First-principles data

Crystal & Symmetry & System & Method & Result & expt. \\
\hline
monoclinic Li5Ho3(CN2)7 & No. 12 & - & r2SCAN+rVV10 & theoretical density 3.68 g/cm3; energy relative to competing phases 35 meV per atom & - \\
cubic barium zirconium tin oxide (Ba2ZrSnO6) & No. 225 & - & HSE06 & calculated E_gap 5.85 eV & BaZr0.5Sn0.5O3 (alloy, Pm-3m): band gap = 4.2 eV (UV-vis diffuse reflectance at room temperature) \\
orthorhombic Cs2SnI4Br2 & No. 44 & - & r2SCAN+rVV10 & volume per atom 41.0 A^3/atom & - \\
orthorhombic Si3H2 & No. 53 & - & PBE & magnetic moment per atom 0.00 μB per atom & - \\
V2MoO8 & Cm & - & r²SCAN & heat of formation -2.30 eV atom⁻¹ & - \\
rhombohedral zirconium tin nitride (ZrSnN2) & No. 160 & - & r²SCAN & theoretical density 5.93 g/cm3; energy relative to competing phases 352 meV per atom & - \\
cubic ordered Na0.125Li0.875F & No. 225 & - & HSE06 & calculated E_gap 10.80 eV & - \\
monoclinic rubidium vanadium chloride (Rb3VCl5) & No. 11 & - & r2SCAN+rVV10 & calculated minimum vertical gap between the valence and conduction bands 2.62 eV & - \\
cubic lithium vanadium iron silicide (LiVFeSi) & No. 216 & - & HSE06 & calculated E_gap 1.18 eV & - \\
triclinic cobalt chromium fluoride (CoCrF6) & No. 2 & start: r²SCAN & spin-polarised G0W0@r2SCAN & G0W0 quasiparticle energy of the lowest unoccupied d level measured from E_C (r2SCAN start) 0.00 eV & - \\
RbMn4AsSe3 & Amm2 & - & r²SCAN & max. atomic moment 4.03 μ_B; magnetization 0.00 T; energy of the lowest non-ferromagnetic order relative to the ferromagnetic state -423 meV per magnetic atom & - \\
tetragonal Ba3Sc2O5Cl2 & No. 139 & - & r²SCAN & heat of formation -3.37 eV atom⁻¹ & - \\
Bi2O3 & P4/nmm & - & HSE06+D3 & heat of formation -1.06 eV atom⁻¹ & Bi2O3 (P21/c): formation enthalpy = -578 kJ/mol (298 K) \\
NaO & P-62m & - & PBE & heat of formation -1.05 eV atom⁻¹ & formation enthalpy = -510 kJ/mol for Na2O2, or -1.32 eV/atom (hexagonal, 298 K) \\
Ni6Mn3Se4S4 & R3m & no spin & PBE & heat of formation -0.36 eV atom⁻¹ & - \\
tetragonal potassium technetium arsenide (KTcAs) & No. 129 & - & r2SCAN+rVV10 & volume per atom 23.3 A^3/atom & - \\
Na3La3Mo20S46 & P1 & compare: mixture & LDA & volume in the local-density approximation 18.16 A^3/atom; E_f (LDA) -1.130 eV atom⁻¹ & - \\
PbSe & I41/amd & - & HSE06 & calculated E_gap 1.34 eV & PbSe (halite, Fm-3m): band gap = 0.27 eV \\
trigonal Pt-Al compound Pt2Al3 & No. 164 & - & r²SCAN & volume per atom 15.9 A^3/atom & - \\
namansilite (NaMnSi2O6) & - & - & r2SCAN+rVV10 & heat of formation -2.72 eV atom⁻¹ & - \\
TlAsO4 & I41/a & - & r2SCANh & calculated minimum vertical gap between the valence and conduction bands 1.77 eV; theoretical density 8.20 g/cm3; energy relative to competing phases -20 meV per atom & - \\
Ti2AuN & P63/mmc & - & PBEsol & magnetic moment per atom 0.00 μB per atom & - \\
hexagonal scandium palladium germanide (ScPdGe) & No. 189 & - & r²SCAN & volume per atom 17.1 A^3/atom & - \\
tetragonal GeSi2O6 & No. 121 & - & GW (G0W0@r2SCAN) & calculated E_gap 9.16 eV & - \\
triclinic sodium cobalt oxide (Na5Co3O8) & No. 1 & - & r2SCAN+U & volume per atom 10.5 A^3/atom & - \\
rhombohedral neodymium iron oxide (Nd4Fe3O12) & No. 148 & - & r2SCAN+U & volume per atom 11.5 A^3/atom & - \\
NaLiMnS2 & P3m1 & - & r²SCAN & max. atomic moment 4.12 μ_B; magnetization 0.00 T; energy of the lowest non-ferromagnetic order relative to the ferromagnetic state -95 meV per magnetic atom & - \\
orthorhombic CdGa4Sb4Te & No. 44 & - & r2SCAN+rVV10 & heat of formation -0.24 eV atom⁻¹ & - \\
hexagonal chromium tantalum nitride (CrTaN2) & No. 194 & - & r²SCAN & volume per atom 9.8 A^3/atom & - \\
Mn(OH)Cl & P63mc & - & r2SCAN+U & theoretical density 3.22 g/cm3; energy relative to competing phases -37 meV per atom & - \\
hexagonal zirconium copper arsenide (Zr5CuAs3) & No. 193 & - & r²SCAN & volume per atom 18.3 A^3/atom & - \\
hexagonal La-Ag-Hg compound La2AgHg3 & No. 191 & - & r²SCAN & volume per atom 26.0 A^3/atom & - \\